Calculated properties

## orthorhombic In2AlN2Sb (#44)
r²SCAN+rVV10 results
DOS near E_F (about ±0.2 eV): 0.174 states/eV per atom

## Cd2ZnTe3 (I-4m2)
PBEsol results
average volume per atom: 32 Å³ per atom

## wurtzite GaN (#186)
PBEsol results
mass density: 6.113 g/cc
mean nearest-neighbour distance: 1.946 Å
lattice constant a: 3.183 Å
lattice parameter c: 5.185 Å
mean bond length between the Ga site and its 4 nearest neighbours: 1.948 Å
measured: density 6.1 g/cm³ (wurtzite, 300 K), a = 3.19, c = 5.19 Å (wurtzite, 300 K)

## hexagonal RuAl (#187)
PBEsol results
average volume per atom: 14 Å³ per atom
measured: RuAl (Pm-3m): volume 13.39 Å³/atom (diffraction)

## In2SeS (P63mc)
PET-MAD-S 1.6+D3(BJ) (machine-learned potential) results
remark: without LO-TO splitting
ω_max(Γ): 283 cm-1

## tetragonal HfSiO4 (#141), under +3.38% shear between [100] and [001]
r2SCAN results
softest optical mode frequency at q = 0 (negative if unstable): 142.9 cm-1

## cubic Sn2BiTaO6 (#225)
LDA results
remark: doubtful: the gap is so narrow that the bands may be crossed or inverted
calculated band gap: 0.1 eV

## orthorhombic KYIn2As2 (#25), under an applied pressure of 3 GPa
PBE results
DOS near E_F (about ±0.2 eV): 0.379 states/eV per atom